DFT results

Calculations on Mo5TiTa2 in I4/mmm with PET-MAD-S 1.6 (machine-learned potential) yield an elastic tensor component C44 of 56.19 GPa, a Poisson's ratio (Voigt–Reuss–Hill average) of 0.325, a longitudinal sound velocity vl (polycrystalline) of 4.873 km/s, a shear sound speed (polycrystalline) of 2.481 km/s and an elastic-constant Debye temperature TD of 326.6 K.
Calculations on WNb3Ta4 in P4/mmm (+0.8% [100] uniaxial strain) with r2SCAN yield a density of states within about 0.2 eV of the Fermi energy of 1.224 states/eV per atom, a strain energy per atom of 0.513 meV/atom and a uniaxial stress (tension positive) of 1.284 GPa.
With LAK, we obtain for zirconium monogermanide in P63/mmc (starting from the wurtzite structure) (remark: doubtful) an average Fermi velocity of 4.447 10⁵ m/s.
With PBEsol, we obtain for Ga2NiRu2 in I4mm a density of states within about 0.2 eV of the Fermi energy of 1.281 states/eV per atom.
With PBEsol, we obtain for Be2CaNa2F8 in R-3m (remark: doubtful) a hole eff. mass (directional harmonic avg.) of 3.768 m_e.
Calculations on HgCd5Se3Te3 in P3m1 with SevenNet-l3i5 (machine-learned potential) yield an elastic tensor component C44 of 10.75 GPa, a Poisson's ratio (Voigt–Reuss–Hill average) of 0.356, a longitudinal sound velocity vl (polycrystalline) of 3.030 km/s, a shear sound speed (polycrystalline) of 1.432 km/s and an elastic-constant Debye temperature TD of 149.1 K.
When unstrained ZnSe (P63mc) is measured, the volume is 22.39 Å³/atom (diffraction). Calculations on 2H-zinc selenide (-2.25% [1-100] uniaxial strain) with HISS yield a volume per atom of 22.5 Å^3/atom.
With AM05, we obtain for Sc4AsTeSeS in Imma (ordered Imma structure with 100% unlike-atom pairs) (remark: doubtful: it includes the strain energy of another functional's geometry) an energy relative to the P2/m ordering of 5.664 meV/atom.